DFT results

Q: What does r2SCAN meta-GGA give for InAlN2 [P3m1]?
A: The elastic constant C13 is 98.23 GPa, the elastic constant C33 is 351.3 GPa, the elastic constant C44 is 67.32 GPa, the Poisson's ratio (Hill average) is 0.291, the Vickers hardness (empirical estimate) is 12.37 GPa and the longitudinal speed of sound in a polycrystal is 7.141 km/s.

Task: estimate the DFT (PBEsol) result for Fe3AlH [Pm-3m].
Answer: elastic constant C44 103.6 GPa and largest spin moment on one atom 1.876 μB

Task: estimate the PBE+U result for Li2CdMnF7 [Imma].
Answer: lattice constant a 7.729 Å, lattice constant b 10.52 Å and lattice constant c 7.384 Å

Q: What does PBE+D3(BJ) give for W2MoReS8 [Pmm2] (uniaxial [100] strain of +0.75%)?
A: The volume is 17 Å³/atom.

Task: estimate the MACE-MPA-0 (machine-learned potential) result for NaZnP [P4/nmm].
Answer: shear modulus (Hill average) 23.45 GPa, Young's modulus (Hill average) 60.11 GPa, elastic constant C11 90.10 GPa, elastic constant C12 24.00 GPa, elastic constant C13 26.71 GPa and elastic constant C33 78.47 GPa

Task: estimate the DFT (PBE) result for Cu2AlGaO4 [P-3m1].
Answer: electron effective mass 0.52 m_e

Task: estimate the DFT (PBE) result for InS [P63/mmc].
Answer: volume 23 Å³/atom
Measurements on InS (Pnnm) find a volume of 23.29 Å³/atom (diffraction).

Q: What does DFT-LDA give for NbW3Se8 [Pmm2] (uniaxial [100] strain of -3%)?
A: The density of states within about 0.4 eV of the Fermi level is 0.274 states/eV per atom.

Task: estimate the DFT (PBEsol) result for CaPd [Pm-3m] (on the lattice of CaHg).
Answer: mean distance to the nearest neighbour 3.223 Å and mean distance from the Pd site to its 8 nearest neighbours 3.223 Å

Task: estimate the MACE-MPA-0 (machine-learned potential) result for CdZnSn2O6 [R3] (remark: without LO-TO splitting).
Answer: highest zone-center phonon 585 cm-1

Q: What does DFT (PBEsol) give for ZrTiO4 [Pmma] (-4.5% equibiaxial strain in (001), other strain components zero)?
A: The calculated smallest direct gap is 2.487 eV.
Experimentally, unstrained ZrTiO4 (alloy, Pbcn) has a band gap of 3.65 eV (diffuse reflectance at room temperature).

Task: estimate the DFT (PBEsol) result for Zn4S3Se [P3m1] (at a pressure of 4.5 GPa).
Answer: volume 19 Å³/atom

Task: estimate the DFT (PBEsol) result for rock-salt VC [Fm-3m].
Answer: bulk modulus 330 GPa

Task: estimate the DFT (PBEsol) result for RhCo [P-6m2] (+2% equibiaxial strain in (0001), other strain components zero).
Answer: magnetic moment 1.3 μB/atom

Q: What does PET-MAD-S 1.6 (machine-learned potential) give for monoclinic GaAlO3 [C2/m] (-1% biaxial strain in the (001) plane)?
A: The energy relative to the unstrained cell is 2.452 meV/atom and the mean in-plane stress, positive in tension is -3.968 GPa.

Task: estimate the DFT (PBE) result for CuOsCa2O6 [Fm-3m] (lattice parameters set to LiOsCa2O6 values) (remark: doubtful).
Answer: magnetic moment 0.2 μB/atom

Q: What does DFT (PBEsol) give for HfN [P-6m2]?
A: The volume is 12 Å³/atom.
Measurements on HfN (Fm-3m) find a volume of 11.53 Å³/atom (diffraction).

Task: estimate the DFT (PBEsol) result for HfSnO4 [P2_1/m].
Answer: volume 12 Å³/atom

Q: What does DFT (PBEsol) give for PbMgS2 [R-3m]?
A: The bulk modulus is 68 GPa.

Q: What does DFT (PBEsol) give for YSc2InN4 [I-4m2]?
A: The calculated smallest direct gap is 0.682 eV.

Q: What does rVV10 give for WMoSe2Te2 [P3m1] (+2.25% equibiaxial strain in (0001), other strain components zero) (remark: without LO-TO splitting)?
A: The highest zone-center phonon is 307 cm-1.

Task: estimate the LDA (VWN) result for Ni [Im-3m].
Answer: magnetic moment 0.5 μB/atom
In experiments on Ni (bcc, Im-3m), the saturation moment per atom is 0.52 μB (film under 3.5 nm thick on GaAs(001)).

Q: What does AM05 give for Hg2SSe [P-4m2] (on the lattice of Cd2SSe)?
A: The shear modulus (Hill average) is 14.42 GPa, the Young's modulus (Hill average) is 40.04 GPa, the elastic constant C11 is 86.32 GPa, the elastic constant C12 is 38.58 GPa, the elastic constant C13 is 54.46 GPa and the elastic constant C33 is 70.32 GPa.

Q: What does GFN1-xTB (tight binding) give for Ga2PAs [P-4m2] (lattice parameters set to In2PAs values) (remark: without LO-TO splitting)?
A: The highest zone-center phonon is 231 cm-1.

Task: estimate the DFT (PBE) result for Sn2Ge2SSe3 [R-3m].
Answer: bulk modulus 54 GPa

Task: estimate the SevenNet-0 (machine-learned potential) result for SmPd2Ga2 [I4/mmm].
Answer: formation energy -0.8 eV/atom

Task: estimate the DFT (PBE) result for KNbSe2 [P63/mmc] (-3% biaxial strain in the (0001) plane).
Answer: lowest optical phonon at the zone centre (negative if imaginary) 37.73 cm⁻¹

Task: estimate the rigid-ion Morse (force field) result for GeSiO4 [Cmmm] (remark: without LO-TO splitting).
Answer: highest zone-center phonon 1003 cm-1

Task: estimate the DFT (PBEsol) result for TaTi2NiSi4 [Pm] (remark: doubtful: it includes the strain energy of another functional's geometry).
Answer: formation energy -0.6 eV/atom

Q: What does DFT (PBEsol) give for HfTiC2 [C2/m] (+3.6% biaxial strain in the (100) plane)?
A: The volume is 12 Å³/atom.

Q: What does DFT (PBEsol) give for In6GaAlN8 [Pm]?
A: The volume is 14 Å³/atom.

Q: What does MACE-MPA-0+D3(BJ) (machine-learned potential) give for SnSiO4 [Cc] (uniaxial [010] strain of +1.2%)?
A: The energy relative to the unstrained cell is 0.273 meV/atom and the uniaxial stress, positive in tension is 0.437 GPa.